When Sn4SSe3 (Pm) is calculated with HSE06, the computed Eg is 1.11 eV. In the lab, Sn4SSe3 (alloy, Pnma) shows a band gap of 0.94 eV (300 K). We ran PBEsol on cubic BaTiO3 (#221) (-3.6% uniaxial strain along [111]) and found that its computed minimum direct energy gap is 1.606 eV. Experiment gives unstrained BaTiO3 (Pm-3m) a band gap of 3.41 eV (thermal gap from high-temperature equilibrium conductivity (above 600 C), conductivity minimum vs PO2). When GeSi2 (Cm) (+0.75% biaxial strain in the (001) plane) is calculated with GFN1-xTB (tight binding), the V/N is 22.9 Å³/atom. When hexagonal Mn3Ni3SbP2 (#174) (on the lattice of Mn3Ni3AsP2) is calculated with LDA, the computed Eg is 0.00 eV. We ran rev-vdW-DF2 on WSbF (P-6m2) (remark: doubtful) and found that its electronic density of states near the Fermi level (within about 0.2 eV) is 1.042 states/eV per atom. When a nanosheet of Sb2STe2 (+1.2% biaxial strain in its plane) is calculated with PET-OMAD-S (machine-learned potential), the energy difference ΔE with respect to the unstrained lattice is 1.218 meV/atom and the average in-plane stress σ2D (+ tensile, − compressive) is 0.525 N/m. We ran PBEsol on trigonal Cd4Hg2S3Se3 (#156) and found that its formation energy from the elements is -0.47 eV per atom. We ran MS2 on cubic ordered Sc0.25Al0.75N (#215) and found that its computed minimum direct energy gap is 3.905 eV. We ran PBEsol on a nanosheet of Hf3TaS6Se2 and found that its a is 3.544 angstrom, its b-axis lattice constant is 12.29 angstrom, its average nearest-neighbour interatomic distance is 2.518 angstrom, its thickness d from the bottommost to the topmost atom is 3.280 angstrom, its minimum first-shell distance around S is 2.457 angstrom and its largest S–ligand distance in the first coordination shell is 2.542 angstrom. We ran PBE+D3(BJ) on orthorhombic Na2In2O3Se (#44) (on the lattice of Na2Bi2O3Se) (remark: doubtful: the gap is so narrow that the bands may be crossed or inverted) and found that its computed Eg is 0.11 eV. We ran PBE on orthorhombic ZrSnSe4 (#74) and found that its largest Se–ligand distance in the first coordination shell is 2.827 angstrom. We ran PBEsol on monoclinic HfVSe4 (#7) and found that its electronic density of states near the Fermi level (within about 0.4 eV) is 0.370 states/eV per atom, its DOS spin polarization near EF is 72.74 % and its highest spin moment of any atom is 1.221 μB. We ran WC on 15R-SiC (#160) (-0.5% uniaxial strain along [0001]) and found that its direction-averaged hole mass mh (harmonic mean) is 0.629 m_e. Experimentally, unstrained SiC (4H, P63mc) has a hole mass of 1 m_e (density-of-states). When monoclinic In6AlN7 (#12) is calculated with PBE (remark: without LO-TO splitting), the top zone-centre optical mode is 547 1/cm. When hexagonal Na4NBr (#187) is calculated with PBE, the V/N is 23.0 Å³/atom. We ran PBE on a nanosheet of HfSnS2Se2 (-1% uniaxial strain in its plane, at right angles to a shortest lattice vector) and found that its computed Eg is 0.00 eV. We ran LDA on Fe6ZnGa (P2/m) and found that its electronic density of states near the Fermi level (within about 0.2 eV) is 0.636 states/eV per atom, its DOS spin polarization near EF is -11.79 % and its highest spin moment of any atom is 2.423 μB. When orthorhombic Nb3WO8 (#65) is calculated with SevenNet-0 (machine-learned potential) (remark: doubtful: it relaxed to a cell whose proportions differ from the given one's by over 8%), the V/N is 12.4 Å³/atom. We ran PBEsol on Cd5HgS3Se3 (Cm) (+2% biaxial strain in the (001) plane) and found that its energy difference ΔE with respect to the unstrained lattice is 3.828 meV/atom and its avg. in-plane stress (+ = tension) is 1.232 GPa. We ran PBEsol on half-Heusler ScPtSb (#216) and found that its V/N is 21.0 Å³/atom. When triclinic CHfSiO6 (#1) (+2% biaxial strain in the (100) plane) is calculated with PBE, the direction-averaged hole mass mh (harmonic mean) is 2.574 m_e. We ran PBE on cubic AgPb (#221) and found that its V/N is 24.5 Å³/atom. When HfZr (Pm-3m) is calculated with PET-OMat-S (machine-learned potential), the energy per atom referenced to the CuPt-type structure is 87.06 meV/atom. We ran PBE on orthorhombic GeSi5 (#51) (-0.8% uniaxial strain along [010]) and found that its direction-averaged hole mass mh (harmonic mean) is 0.200 m_e, its energy difference ΔE with respect to the unstrained lattice is 0.636 meV/atom and its uniaxial stress (tension positive) is -1.239 GPa. When a nanosheet of CaCuCl4 is calculated with MACE-MPA-0 (machine-learned potential), the softest optical mode frequency at q = 0 (negative if unstable) is -124.5 1/cm. We ran PBEsol on rhombohedral K3Li3PAs (#160) (remark: doubtful) and found that its direction-averaged hole mass mh (harmonic mean) is 1.777 m_e. We ran MACE-MPA-0 (machine-learned potential) on tetragonal ScFeBC (#99) and found that its softest optical mode frequency at q = 0 (negative if unstable) is 48.06 1/cm. We ran LDA on θ-Al2O3 (C2/m) (-1.6% uniaxial strain along [010]) and found that its computed Eg is 4.85 eV. Experiment gives unstrained Al2O3 (θ, C2/m) a band gap of 7.4 eV. We ran MACE-MPA-0 (machine-learned potential) on AgAlOSe (Pmm2) (remark: doubtful: it includes the strain energy of another functional's geometry) and found that its formation energy from the elements is -0.94 eV per atom. When orthorhombic Mo3Al5 (#47) (on the lattice of Ti3Al5) is calculated with PBEsol, the average nearest-neighbour interatomic distance is 2.716 angstrom and the ⟨d⟩ from the Mo site to its 12 NNs is 2.818 angstrom. We ran PBEsol on monoclinic Ga2AlPAs2 (#6) and found that its V/N is 21.9 Å³/atom. We ran PBEsol on Al2Ru (P-3m1) and found that its V/N is 14.7 Å³/atom.